Calculations on NbCuSi (space group P4/nmm) with r2SCAN meta-GGA yield a ΔE for the lowest-energy site swap of two unlike atoms of 2.14 eV.

With r2SCAN meta-GGA, we obtain for Os$_2$Ge (space group No. 62) a bulk modulus B$_0$ of 300 GPa.

With r2SCAN meta-GGA, we obtain for a SnTi$_4$C$_3$(10$\bar{1}$2) slab (space group No. 194) an electron work function of 3.54 eV.

With the study of a defect (r2SCAN, against HSE06's band edges), we obtain for vanadium replacing Ti in SnTi$_3$O$_8$ (space group No. 71) a defect formation energy E$_f$ (E$_F$ at midgap, most favorable chemical potentials) of -0.11 eV and a formation energy of the defect on its preferred site (Fermi level at midgap, most favourable chemical potentials) of -0.14 eV.

With r2SCAN meta-GGA, we obtain for a Mg$_4$Cu$_8$Ge$_4$AsTe$_{15}$(2 1 0) slab (space group No. 8) a surface energy of 0.42 J/m2.

With r2SCAN (on a learned potential's structures, which DFT didn't relax again where its forces were small, with any size correction from that potential's own relaxations), we obtain for TaLiO$_2$ (space group No. 194) (ion: Cu, by: interstitial, directions: 1) a copper interstitial migration energy along the most favorable pathway of 0.101 eV.

With r2SCAN meta-GGA, we obtain for an AlZr$_2$Ge(0 1 2) slab (space group No. 11) a r²SCAN adsorption energy E$_{ads}$ of molecularly adsorbed H$_2$ of -0.40 eV.

With the RPA on parting layers (on PBEsol's orbitals, with r2SCAN+D4's spacing and relaxation), we obtain for LiH$_2$SeI (space group No. 4) an exfoliation energy per unit area at the RPA level of 7.7 meV Å⁻².

Calculations on CaSeO3 (space group P21/c) with r2SCAN meta-GGA yield an ion-clamped dielectric constant (r²SCAN) of 3.28.

With r2SCAN, from the Fermi surface, we obtain for RbCoNiAl9 (space group P-6m2) a directionally averaged Drude plasma energy of 3.32 eV.

Calculations on VNi$_{16}$Sr$_{15}$O$_{48}$ (space group No. 1) with r2SCAN+U yield a bulk modulus B$_0$ of 86 GPa.

With r2SCAN+rVV10, we obtain for Li2ZnGeO4 (space group Pc) a modulus of rigidity of 45 GPa and a modulus of elasticity in tension of 116 GPa.

Calculations on the (110) surface of TaPd2 (space group Immm) with r2SCAN meta-GGA yield a surface energy of 2.04 J/m2.

Calculations on Hf$_4$N$_3$ (space group No. 160) with DFT (PBEsol) (remark: the magnetic order is undecided) yield a max. atomic moment of 0.08 Bohr magnetons, a saturation magnetisation μ_0M_s of 0.08 T and a magnitude of the spin polarization at the Fermi level of 32 %.

With r2SCAN+rVV10, we obtain for IrNbTe$_4$ (space group No. 10) an enthalpy of formation of -0.28 eV per atom.

Calculations on a Zn$_5$V$_4$(1 1 0) slab (space group No. 139) with r2SCAN meta-GGA yield an electron work function of 4.23 eV.

Calculations on a neutral Cu vacancy in CuSi$_2$P$_3$ (space group No. 9) with r2SCAN meta-GGA yield a total magnetic moment difference (cell with one vacancy minus perfect cell) of 0.00 Bohr magnetons.

Calculations on Ga$_3$InN$_4$ (space group No. 31) with derived from a search for surface states (r2SCAN+rVV10) (remark: may differ on a face or cut of like energy) yield a semilocal E$_g$(surface)/E$_g$(bulk) of 83 %.

With r2SCAN meta-GGA, we obtain for K$_3$TbP$_2$O$_8$ (space group No. 11) a V/N of 13.9 Å3/atom. In the lab, K3TbP2O8 (P21/m) shows a volume of 14.01 Å³/atom (293 K, diffraction).

Calculations on Ti$_6$Rb$_2$O$_{13}$ (space group No. 12) with r2SCAN meta-GGA yield a bulk modulus B$_0$ of 130 GPa.

With r2SCANh, we obtain for BiRb$_3$Se$_3$ (space group No. 198) a calculated band gap of 2.99 eV.

With r2SCAN meta-GGA, we obtain for the (101) surface of YNi2Ge3 (space group I4/mmm) (no spin) a surface energy of 1.49 J/m2.

Calculations on NiCdBi (space group F-43m) with r2SCAN meta-GGA yield a density of 10.06 g/cm3, an E$_{hull}$ (compound itself excluded from the hull) of 44 meV atom⁻¹, an E$_{coh}$ of 2.66 eV per atom and a density of states at the Fermi energy of 0.38 per eV per atom.

With r2SCAN meta-GGA, we obtain for a Nb$_2$Ta$_3$Ti(1 0 0) slab (space group No. 65) an electron work function of 4.65 eV.